First-principles data

Calculations on Ni1 Ta7 (space group No. 139) (at 4.5 GPa) with LAK yield a theoretical energy gap of 0.00 eV.

Calculations on Ni1 O4 W1 (space group No. 13) (spins parallel) with PBEsol yield a theoretical energy gap of 0.37 eV. When Ni1 O4 W1 (monoclinic wolframite, P2/c) is measured, the band gap is 3.0 eV (powder, 300 K, optical absorption).

Calculations on F6 Mn1 Zn1 (space group No. 149) with DD-RSH-CAM yield a theoretical energy gap of 7.20 eV.

Calculations on Al1 Li1 Pd1 Sc1 (space group No. 119) with HSE06 yield a theoretical energy gap of 0.00 eV.

With HSE06, we obtain for AgBiTe2 (space group R3m) (remark: doubtful: it relaxed to a cell whose proportions differ from the given one's by over 8%) a theoretical energy gap of 1.19 eV. When AgBiTe2 (rocksalt (B1), Fm-3m) is measured, the band gap is 0.3 eV.

Calculations on Cu2 Ir7 Sr3 (space group No. 166) (at 2.5 GPa) with r²SCAN+D3(BJ) yield a theoretical energy gap of 0.00 eV.

Calculations on La4Ag3Au (space group P4/mmm) with HSE06 yield a theoretical energy gap of 0.00 eV.

With PBEsol, we obtain for Hf₂CS MAX phase (-3% biaxial strain in the (0001) plane) a theoretical energy gap of 0.00 eV.

With MN12-SX, we obtain for Al4 Ge1 S10 Zr1 (space group No. 38) (+0.5% biaxial strain in the (100) plane) a theoretical energy gap of 1.25 eV.

With HSE06+D3, we obtain for Ag1 Au1 Cl4 (space group No. 12) a theoretical energy gap of 1.95 eV.

Calculations on Ce1 Fe2 Zn3 (space group No. 191) with PBEsol (remark: doubtful) yield a theoretical energy gap of 0.00 eV.

Calculations on Ba1 Co1 H1 O2 (space group No. 123) with SCAN+rVV10 yield a theoretical energy gap of 0.00 eV.

Calculations on Br2 Sn1 (space group No. 62) with r²SCAN+rVV10 yield a theoretical energy gap of 2.70 eV. Experimentally, Br2 Sn1 (Pnma) has a band gap of 3.4 eV.

Calculations on C₂₀H₁₄MnO₁₀ (space group No. 2) with CAM-B3LYP yield a theoretical energy gap of 5.63 eV.

Calculations on Ga1 N3 Si1 Sn1 (space group No. 9) with DD-r²SCANH yield a theoretical energy gap of 2.93 eV.

With HSE06+D3(BJ), we obtain for C5H3ClN2O2 (space group P1) (at 8 GPa) a theoretical energy gap of 3.15 eV.